DFT results

When a neutral As vacancy (site 3 of 5) in Ga3Al2As5 (space group P1) (30-atom cell) is calculated with DFT (PBEsol), the avg. 1NN radial relaxation around the defect (+ outward, − inward) is -0.296 Å. We ran PW91 on a 2D sheet of tetradymite-type Sb$_2$SeTe$_2$ (thickness 1 layer) and found that its VBM depth below vacuum is 4.93 eV. We ran HSE06@PBE on trigonal Ga2 Se1 Te1 (space group P3m1, no. 156) and found that its theoretical band gap is 0.77 eV. Measurements on GaTe0.5Se0.5 (alloy, monoclinic, C2/m) find a band gap of 1.8 eV (nanostructure, photoluminescence). We ran WC on tetragonal Cd1 O2 Zn1 (space group P$\bar{4}$m2, no. 115) and found that its c$_{44}$ is 33.46 GPa, its ν$_{VRH}$ is 0.414, its longitudinal wave speed c$_L$ in a polycrystal is 5.027 km/s, its polycrystalline transverse sound velocity is 1.926 km/s and its Debye characteristic temperature from elastic data is 270.2 K. When a $\mathrm{Cd_{In}}$ center (site 2 of 5) in orthorhombic Ag4 Bi1 In7 (space group Amm2, no. 38) (14.3% Cd-doped) is calculated with PW91 (remark: doubtful), the electronic density of states near the Fermi level (within about 0.4 eV) is 0.374 states/eV per atom. We ran MS2 on a 2D sheet of rhombohedral boron nitride (4L) and found that its reciprocal of the direction-averaged inverse hole effective mass is 1.173 m_e. We ran DFT (PBE) on a (110)-cut slab of cobalt aluminide (~10 Å thick) and found that its electronic density of states near the Fermi level (within about 0.2 eV) is 0.590 states/eV per atom. When a $\mathrm{N_{C}}$ center (3-fold site) in hexagonal C2 Si1 Ta1 (space group P6$_3$mc, no. 186) (6.25% N-doped) is calculated with DFT (PBE), the lattice parameter a is 3.206 Å, the unit cell dimension c is 11.13 Å, the average distance from the dopant site to its 3 nearest neighbors is 1.934 Å and the ΔV/V (per-atom volumes) is -0.624 %. We ran r2SCAN meta-GGA on monoclinic Cd6 Te7 Zn1 (space group Cm, no. 8) and found that its formation enthalpy is -0.56 eV atom⁻¹. When the (001) surface of NaO3Br (space group P213) (13.3 Å film) is calculated with HSE06@PBE, the theoretical band gap is 6.20 eV. In experiments on bulk NaO3Br (P213), the optical gap is 4.85 eV (single crystal, fundamental absorption, indirect transitions, optical absorption). When the β-GaAlO$_3$ (100) surface (5.8 Å thick layer) is calculated with SevenNet-0 (machine-learned potential), the E$_{surf}$ is 0.56 J/m^2. When a $\mathrm{Sb_{Ge}}$ center in monoclinic Ge1 N4 Si2 (space group Cc, no. 9) (site fraction 1/4) is calculated with DFT (PBEsol), the theoretical largest gap near E$_F$ is 1.356 eV and the theoretical ε(lowest unoccupied) − ε(highest occupied) is 0.000 eV. We ran EAM (force field) on PtCu5 (space group P-3m1) and found that its c$_{44}$ is 37.61 GPa and its ν$_{VRH}$ is 0.364. When a $\mathrm{Va_{Zn}}^{0}$ center (6-fold site) in hexagonal Ni3 O8 Zn2 (space group P6$_3$mc, no. 186) (26-atom simulation cell, with respect to the elemental phases) is calculated with WC (remark: doubtful: it includes the strain energy of another functional's geometry), the E$_f$ is 5.49 eV. When the tetragonal Co1 Fe2 Ni1 (110) surface (space group P4/mmm, no. 123) (4.0 Å thick layer) is calculated with DFT-LDA (remark: doubtful: the cells may differ in a second way, such as a distortion that only some of them made, so their differences needn't come from the stated change), the average nearest-neighbour interatomic distance is 2.318 Å, the slab thickness d between the centres of the outermost atoms is 2.172 Å and the minimum distance between any two atoms is 2.307 Å. When the (11-20) surface of InAuCuSb (space group P3m1) (4.3 Å film) is calculated with DFT (PBEsol), the electron work function is 4.33 eV. When a sheet of graphite (C) (space group P63/mmc) (4 layers) is calculated with rev-vdW-DF2, the electron work function is 4.49 eV. In the lab, C (P63/mmc) shows a work function of 4.8 eV (film, 7 layers, Kelvin probe force microscopy in ultra-high vacuum). When tetragonal Co1 Ni1 Pd6 (space group P4/mmm, no. 123) is calculated with DFT (PBEsol), the net spin moment is 0.54 μB per atom. We ran r2SCAN meta-GGA on orthorhombic Hf1 Mo2 Sc1 W2 (space group Imm2, no. 44) and found that its volume is 18.1 Å^3/atom. We ran DFT (PBEsol) on the tetragonal S1 Se4 Zn5 (100) surface (space group I$\bar{4}$m2, no. 119) (7.9 Å thick layer) and found that its VBM depth below vacuum is 5.72 eV. When GeBiSbSe4 (space group R3m) is calculated with DFT-LDA, the shear modulus (VRH average) is 31.70 GPa, the polycrystalline Young's modulus (Hill) is 78.14 GPa, the c$_{11}$ is 102.4 GPa, the c$_{12}$ is 28.07 GPa and the c$_{13}$ is 31.21 GPa. When a sheet of Ge2NI (space group Pmn21) (2 layers) is calculated with rev-vdW-DF2, the conduction band minimum below the vacuum level is 4.42 eV. We ran DFT (PBEsol) on the trigonal Pb3 S2 Se1 (10$\bar{1}$0) surface (space group P$\bar{3}$m1, no. 164) (7.3 Å thick layer) and found that its E$_{surf}$ is 0.41 J/m^2. We ran DFT (PBEsol) on ZnSiPAs (space group Cc) and found that its volume is 19.9 Å^3/atom. We ran vdW-DF2 on a $\mathrm{Va_{O}}^{0}$ center (next to 2 Al, 1 Ga and 1 In) in monoclinic Al2 Ga1 In1 O6 (space group Cm, no. 8) (calculated in a cell of 30 atoms) and found that its theoretical largest gap near E$_F$ is 2.366 eV and its theoretical ε(lowest unoccupied) − ε(highest occupied) is 2.366 eV. When Si substituting for Ga (site 2 of 2) in ScGaAlN3 (space group P3m1) (1 in 6) is calculated with B3LYP (remark: doubtful), the net μ$_{spin}$ per cell is 0.500 μB and the largest on-site spin moment is 0.123 μB. When the (10-10) surface of NaHg2 (space group P6/mmm) (4.5 Å film) is calculated with r2SCAN meta-GGA (remark: doubtful: it includes the strain energy of another functional's geometry), the E$_{surf}$ is 0.46 J/m^2. When the cubic F6 Na1 Rb1 Ti1 (110) surface (space group F$\bar{4}$3m, no. 216) (12.0 Å thick layer) is calculated with HSE06 hybrid DFT, the theoretical band gap is 6.45 eV. We ran r2SCAN meta-GGA on the rhombohedral Al4 As1 Ga1 P4 (11$\bar{2}$0) surface (space group R3m, no. 160) (7.8 Å thick layer) and found that its VBM depth below vacuum is 5.86 eV. When a $\mathrm{Va_{P}}^{0}$ center (site 2 of 3) in orthorhombic Al6 As1 P5 (space group Pmm2, no. 25) (calculated in a cell of 24 atoms) is calculated with DFT (PBE) (remark: doubtful: the moment doesn't fit the electron count, so bands are partly filled on this k-mesh), the net μ$_{spin}$ per cell is 0.889 μB and the largest on-site spin moment is 0.069 μB. We ran r2SCAN meta-GGA on the (110) surface of YScN2 (space group P4/mmm) (11.7 Å film) (remark: doubtful: it includes the strain energy of another functional's geometry) and found that its E$_{surf}$ is 1.04 J/m^2. We ran PBE+D4 on a $\mathrm{Te_{Hg}}^{0}$ center (site 2 of 2) in monoclinic Cd3 Hg3 S1 Se2 Te3 (space group Cm, no. 8) (calculated in a cell of 36 atoms) (remark: doubtful) and found that its net μ$_{spin}$ per cell is 0.000 μB.